Q: What does r2SCAN give for Si2V (I4/mmm)?
A: The volumetric mass density is 4.72 g/cm3, the energy relative to competing phases is 74 meV per atom, the energy of cohesion is 5.06 eV/atom and the N(EF) is 0.38 per eV per atom.
In the lab, Si2V (C40, P6222) shows a density of 4.628 g/cm³ (X-ray).

Q: What does r2SCAN give for cubic BaCl2 (Fm-3m)?
A: The volumetric mass density is 3.50 g/cm3, the energy relative to competing phases is -2880 meV per atom and the energy of cohesion is 4.50 eV/atom.
When BaCl2 (Pnma) is measured, the cohesive energy is 4.42 eV per atom (heats of formation). When BaCl2 (α, Pnma) is measured, the density is 3.856 g/cm³.

Task: estimate the at 0 K, r²SCAN result for K2O9Ta2W (Cm).
Answer: max. clamped EO coefficient rij 85.57 pm/V, maximum clamped electro-optic figure of merit n³r 966.1 pm/V and maximum clamped n³r/ε (ε along the applied field) 12.88 pm/V

Q: What does r²SCAN+rVV10 give for AgNaSn2Te4 (R-3m)?
A: The V/N is 28.8 A^3/atom.

Task: estimate the r2SCAN result for GeHKSn (P3m1).
Answer: ΔHf -0.20 eV/atom

Q: What does r²SCAN+rVV10 with independent particles and HSE06's gap, where absorption reaches 1 per μm give for BaKNa3P2 (R3m) (remark: by direct transitions alone, 0.10 eV above the indirect gap)?
A: The absorption onset (α = 1 μm⁻¹) is 1.56 eV.

Task: estimate the r2SCAN result for SrSnGe (Cmcm).
Answer: width of the photon-energy interval showing hyperbolic behaviour 1.11 eV, chroma 9, L* 76, color coordinate a* -2, b* component in CIE L*a*b* color space 9 and lowest principal plasma energy 1.61 eV

Q: What does derived from perturbation theory for the dielectric response (r²SCAN) give for Mo2O6·H2O (P-1)?
A: The maximum refractive index n over all polarization directions is 2.41 and the largest principal value of Z*(Mo) is 8.97 e.

Task: estimate the HSE06 result for Si8B2As4O25 (R3).
Answer: calculated energy band gap 5.75 eV

Task: estimate the r²SCAN, for the best-conducting or the mean polarisation result for AlO4Re (C2/m).
Answer: photon energy at which the imaginary part of the interband dielectric function reaches 1 (highest-conductivity polarization or polarization average) 0.34 eV

Q: What does rev-vdW-DF2 give for BrCl2Zr (Cmcm)?
A: The total magnetic moment per atom is 0.00 μ_B/atom.

Task: estimate the Boltzmann equation in PET-OMAD, on a structure that the potential relaxed and DFT didn't result for arsenopyrite-type RuSbTe (P2_1/c) (temperature: 300).
Answer: ratio of coherences' conductivity κC to total lattice thermal conductivity at room temperature (Boltzmann equation, machine-learned force field) 1 %, four-phonon scattering fraction for heat-carrying phonons at room temperature (BTE, MLIP) 3 % and cutoff MFP giving half of the total lattice thermal conductivity at room temperature by the BTE with a machine-learned force field 81.3 nm

Q: What does PBEsol give for Li2TlIn (Fm-3m)?
A: The ω_log is 8.0 meV, the clean-limit London penetration depth is 31 nm, the clean-limit coherence length is 503 nm, the superconducting gap anisotropy on the Fermi surface is 26 % and the λ × mean-squared phonon energy is 157 meV².

Q: What does r2SCAN give for half-Heusler LiMgP (F-43m)?
A: The V/N is 17.9 A^3/atom.

Task: estimate the HSE06 result for O4SnSr2 (Cmce).
Answer: calculated minimum direct energy gap 4.72 eV and calculated band gap in the presence of spin-orbit coupling 4.61 eV
As measured, it has an optical gap of 4.6 eV (roughly, at an unstated temperature, by optical absorption).

Task: estimate the r2SCAN result for CCaCl (C2/m).
Answer: volumetric mass density 2.17 g/cm3, energy relative to competing phases 90 meV per atom and energy of cohesion 5.09 eV/atom